First-principles data

## ordered AlAs0.8Sb0.2 [I-4m2, No. 119]
DFT-r2SCAN results
computed Eg^dir: 1.523 eV

## InGa2P3 [C222]
r2SCAN+rVV10+SOC results
computed Eg^dir: 1.542 eV

## Y3CuSnS7 (yttrium copper tin sulfide) [P63, No. 173], +2% (0001) biaxial strain
DFT-HSE06 results
computed Eg^dir: 2.750 eV

## sodium hydrogen selenate (NaHSeO4) [I-4, No. 82]
DFT-HSE06 results
computed Eg^dir: 5.375 eV

## K2LaBiS4 (potassium lanthanum bismuth sulfide) [P2/m, No. 10]
DFT (LDA) results
computed Eg^dir: 2.069 eV

## ordered AlAs0.25Sb0.75 [P-4m2, No. 115], +2% strain along [100], no Poisson relaxation
DFT-HSE06 results
computed Eg^dir: 1.453 eV

## SnCuYSe2S [Cc, No. 9], +2.4% (100) biaxial strain
GW (G₀W₀@r2SCAN) results
computed Eg^dir: 1.917 eV

## In2GaAl3Sb6 (indium gallium aluminum antimonide) [C222, No. 21]
DFT-r2SCAN results
computed Eg^dir: 0.942 eV

## MgCd2SeSTe [Cm], +1% biaxial strain in the (001) plane
DFT-r2SCAN results
computed Eg^dir: 1.554 eV

## InGa5Se5S [Cm], at 4 GPa
r2SCAN+D4 results
computed Eg^dir: 1.468 eV

## SnHgS2 [P3m1], +0.5% uniaxial strain along [11-20]
B3LYP results
computed Eg^dir: 1.889 eV

## ordered Cd0.2Mg0.6Zn0.2S0.4Te0.6 [Cm, No. 8], -0.8% (001) biaxial strain
LAK results
computed Eg^dir: 2.092 eV

## CsRbHgO2 [I4mm]
DFT-HSE06 results
computed Eg^dir: 3.548 eV

## BeCd4S5 (beryllium cadmium sulfide) [I-4, No. 82], under 2 GPa pressure
HISS+SOC results
computed Eg^dir: 3.139 eV

## Sc2AlN3 (scandium aluminum nitride) [P-3m1, No. 164], -1% (0001) biaxial strain
GW (G₀W₀@HSE06) results
computed Eg^dir: 3.271 eV

## wurtzite CdSe [P63mc], -2.25% uniaxial strain along [11-20], other dimensions held
DFT-r2SCAN results
computed Eg^dir: 1.072 eV
experimental value: unstrained CdSe (hexagonal, P63mc): band gap = 1.7 eV

## strontium zinc oxide (SrZnO2) [R-3m, No. 166], -1% (10-10) biaxial strain
DFT-HSE06 results
computed Eg^dir: 4.524 eV
experimental value: SrZnO2 (Pnma): band gap = 3.95 eV (nanostructure, optical absorption edge)

## KAg2CuO2 [I4/mmm]
LAK results
remark: doubtful: the gap is so narrow that the bands may be crossed or inverted
computed Eg^dir: 1.833 eV

## ordered Ga0.5Al0.5P0.5Sb0.5 [P-4m2, No. 115]
DFT-HSE06 results
computed Eg^dir: 1.033 eV

## LiBaGaSb2 (lithium barium gallium antimonide) [I-4m2, No. 119]
B3PW91 results
computed Eg^dir: 0.517 eV

## Ti3Si4C7 [R3m], -2% biaxial strain in the (10-10) plane
BEEF-vdW results
computed Eg^dir: 1.120 eV

## NbPtTl [F-43m]
QSGW results
computed Eg^dir: 1.018 eV

## Pb3Sn3S2Se4 [C2, No. 5], +1% (010) biaxial strain
TPSSh results
computed Eg^dir: 0.364 eV

## ordered AuSeI0.25Br0.75 [P1, No. 1]
DFT-HSE06 results
computed Eg^dir: 1.286 eV